DFT results

GeLi<sub>4</sub>S<sub>8</sub>SiZn<sub>2</sub> (C2) by LDA => atomic volume 18.9 Å³ per atom
Pb<sub>4</sub>SSnTe<sub>4</sub> (010) surface (Cm), 4.6 Å thin film by PBEsol => CBM depth below vacuum 3.62 eV
D022 Al<sub>3</sub>Ti, Zr substitutional on Al (Zr<sub>Al</sub>) (site 1 of 2), 1 out of 27 by OFR2 => DOS within ~0.4 eV of E<sub>F</sub> 0.476 states/eV per atom
CaYCu2Ge2 (P-3m1), neutral Cu-on-Ge antisite, 24-atom cell by r2SCAN => average outward movement of the atoms coordinating the defect site 0.034 angstrom, largest displacement of a host atom 0.060 angstrom
AlMn (Pm-3m), In substitutional on Mn (In<sub>Mn</sub>), 1 out of 16 by r2SCAN (remark: doubtful) => total spin magnetic moment of the cell 48.07 μ_B
Hf6MoAl (I4/mmm) by MACE-MPA-0 (machine-learned potential) => Voigt–Reuss–Hill shear modulus 44.83 GPa, Hill-averaged Young's modulus 120.2 GPa, elastic stiffness constant C<sub>11</sub> 178.1 GPa, elastic stiffness constant C<sub>12</sub> 91.93 GPa, elastic stiffness constant C<sub>13</sub> 112.9 GPa, elastic stiffness constant C<sub>33</sub> 143.1 GPa
Ag<sub>3</sub>AlLa (100) surface (I4mm), 6.4 Å thin film by LDA (remark: doubtful) => DOS within ~0.2 eV of E<sub>F</sub> 0.724 states/eV per atom
Cs<sub>2</sub>Ge<sub>2</sub>Hg<sub>3</sub>S<sub>8</sub> (110) surface (P-1), 8.0 Å thin film by HSEsol => computed minimum direct band gap 2.933 eV
Ba<sub>3</sub>Ca (C2/m) by PBEsol => DOS within ~0.4 eV of E<sub>F</sub> 1.749 states/eV per atom
AuAg2S2 (I4/mmm) by PBEsol => atomic volume 19.8 Å³ per atom
Hg<sub>3</sub>Se<sub>4</sub>Tl<sub>2</sub> (C2/c), In substitutional on Tl (In<sub>Tl</sub>), 1 out of 8 by r2SCANh => computed largest energy gap near the Fermi level 1.814 eV, computed occupied-unoccupied gap 1.814 eV [lab value: undoped Hg3Se4Tl2 (C2/c): optical gap 1.57 eV (at an unstated temperature)]
A15 IrTi<sub>3</sub>, Zr substitutional on Ir (Zr<sub>Ir</sub>), 1 out of 8 by r2SCAN => energy of substitution 3.45 eV